ScBi2AlO6 in P-6m2 was studied in r²SCAN, where its volume equals 14 A^3/atom. As₄P₃Cl₃ in Pc was studied in PET-OMAD-S+D3(BJ) (machine-learned potential), where its volume equals 21 A^3/atom. SnVGe₂ in Pmm2 was studied in MACE-MPA-0 (machine-learned potential), where its volume equals 23 A^3/atom. SrPbGe2O6 in P4/mmm (+2.25% uniaxial strain along [001]) was studied in PBEsol, where its volume equals 11 A^3/atom. Within CHGNet 0.3.0 (machine-learned potential), Co₂PdPtCu₄ in P4mm (at p = 5 GPa) is found to have a volume of 12 A^3/atom. perovskite-type LaRh₃B was studied in r²SCAN, where its volume equals 15 A^3/atom. In experiments on it, the volume is 15.42 Å³/atom (diffraction). YSc₂InN₄ in P4mm (-2.25% (001) biaxial strain) was studied in PET-MAD-S 1.6 (machine-learned potential), where its volume equals 12 A^3/atom. Within PBEsol, TiTa₂NbC₄ in P2/m (+0.75% (001) biaxial strain) is found to have a volume of 11 A^3/atom. Fe₂ZnHgSb₄ in P3̄m1 was studied in PBEsol, where its volume equals 20 A^3/atom. SnSi₂CGe₂ in I4̄m2 (+0.8% (001) biaxial strain) was studied in r²SCAN, where its volume equals 19 A^3/atom. Zr₂MoN₃ in Immm was studied in PBEsol, where its volume equals 11 A^3/atom. Zn₂ZrTiO₆ in R3 was studied in rigid-ion Morse (force field), where its volume equals 11 A^3/atom. Cr₃MnS₄ in P2/m was studied in PET-OMat-S (machine-learned potential) (remark: not the ground state), where its volume equals 15 A^3/atom. Se in C2/m was studied in PBE+D3(BJ), where its volume equals 22 A^3/atom. As measured, Se (P21/c) has a volume of 28.47 Å³/atom (173 K, diffraction). Ca₃Cu₂O₄Cl₂ in I4/mmm (uniaxial strain ε = -1.2% along [001]) was studied in r²SCAN, where its volume equals 14 A^3/atom. Within EAM (force field), MgAu2Al in P63/mmc (-3% uniaxial strain along [0001]) is found to have a volume of 19 A^3/atom. LiLaIn₆ in P4/mmm was studied in MACE-MPA-0 (machine-learned potential), where its volume equals 26 A^3/atom. Within MACE-MPA-0 (machine-learned potential), NbCrPb in P6̄2m (remark: doubtful: it relaxed to a cell whose proportions differ from the given one's by over 8%) is found to have a volume of 19 A^3/atom. SnCd₂Se₂Te in P3m1 (at p = 1.5 GPa) was studied in SevenNet-0 (machine-learned potential), where its volume equals 26 A^3/atom. Pb₂SnO₃ in P2₁/m (uniaxial strain ε = -2.4% along [100]) was studied in rev-vdW-DF2, where its volume equals 19 A^3/atom. Within revTPSS, MgGeN₂ in P2₁/c (+2% (010) biaxial strain) is found to have a volume of 13 A^3/atom. Within PBEsol, TaSbSe₅ in I4mm is found to have a volume of 45 A^3/atom. Sn₂C₃ in R3̄m was studied in rVV10, where its volume equals 15 A^3/atom. Within PBE, Hg₃SSeTe in P3m1 (remark: doubtful) is found to have a volume of 31 A^3/atom.